MnS₆F₂ in C2/m, monoclinic / M11 / net magnetization: 0.56 Bohr magnetons per atom
IrF₄ (iridium tetrafluoride) in Fdd2, orthorhombic, under an applied pressure of 5 GPa / hybrid DFT (HSE06) / net magnetization: 0.20 Bohr magnetons per atom
intermetallic MnPt₂PdCo₂ in P4mm, tetragonal / hybrid DFT (HSE06) / net magnetization: 1.48 Bohr magnetons per atom
CsNiF₃ (cesium nickel trifluoride) in Pm3̄m, cubic / AM05+U / net magnetization: 0.00 Bohr magnetons per atom; vs experiment: CsNiF3 (phase not stated): saturation moment per atom = 0.12 μB (4.2 K, not the form ordering near 2.7 K)
BaCo₂Ge (barium cobalt germanide) in P6₃/mmc, hexagonal, under an applied pressure of 3 GPa / hybrid DFT (HSE06) (remark: doubtful) / net magnetization: 0.91 Bohr magnetons per atom
NpFe2Si2 in I4/mmm, +1.5% biaxial strain in the (001) plane / PBEsol+SOC (remark: doubtful) / net magnetization: 0.00 Bohr magnetons per atom
HfZrVS6 in Cm, spins alternating (001) planes / HSE06+D3(BJ) / net magnetization: 0.00 Bohr magnetons per atom
Ba₂ReNiO₆ (barium rhenium nickel oxide) in Fm3̄m, cubic / DFT-LDA / net magnetization: 0.17 Bohr magnetons per atom; vs experiment: saturation moment per atom = 0.1 μB
Co4NiAg3 in R-3m, on the lattice of Co4NiCu3 / TM / net magnetization: 0.87 Bohr magnetons per atom
MnFe2Ge3 in Cmmm / BEEF-vdW / net magnetization: 0.82 Bohr magnetons per atom
YCr₂Ge₂ (yttrium chromium germanide) in I4/mmm, tetragonal / DFT (r2SCAN) / net magnetization: 0.00 Bohr magnetons per atom
intermetallic Fe₂Rh₃Pt₂ in C2/m, monoclinic / DFT (r2SCAN) (remark: not the ground state) / net magnetization: 1.30 Bohr magnetons per atom
CrGa in I41/amd / TASK (remark: not the ground state) / net magnetization: 1.65 Bohr magnetons per atom
TiCoNi₂Ge₂ (titanium cobalt nickel germanide) in P4mm, tetragonal, lattice parameters set to TiPdNi₂Ge₂ values / HISS / net magnetization: 0.58 Bohr magnetons per atom
intermetallic Ni₅Pt₃ in I4̄m2, tetragonal / optPBE-vdW / net magnetization: 0.54 Bohr magnetons per atom
wurtzite manganese(II) telluride, (101̄0) plane strained biaxially by -1% / LAK (remark: not the ground state) / net magnetization: 2.50 Bohr magnetons per atom
FeCo2Pd in P3m1 / hybrid DFT (HSE06) / net magnetization: 1.90 Bohr magnetons per atom
Ru6Cd5P in Immm / AM05 / net magnetization: 0.13 Bohr magnetons per atom
MnC₂N₂S₂ in C2/m, monoclinic, uud spin arrangement / B3PW91 / net magnetization: 0.24 Bohr magnetons per atom
NaPbMnH₆ (sodium lead manganese hydride) in F4̄3m, cubic / AM05 / net magnetization: 0.22 Bohr magnetons per atom
intermetallic Co₄PtNi₄ in I4/mmm, tetragonal / DFT (PBEsol) / net magnetization: 1.05 Bohr magnetons per atom
Fe₆GaGe₂ (iron gallium germanide) in P6̄2m, hexagonal / DFT-LDA / net magnetization: 1.19 Bohr magnetons per atom
intermetallic Pt₄NiCu₃ in P4/mmm, tetragonal / rVV10 / net magnetization: 0.20 Bohr magnetons per atom
VMn₂GaO₆ (vanadium manganese gallium oxide) in R3, rhombohedral / OFR2 / net magnetization: 1.00 Bohr magnetons per atom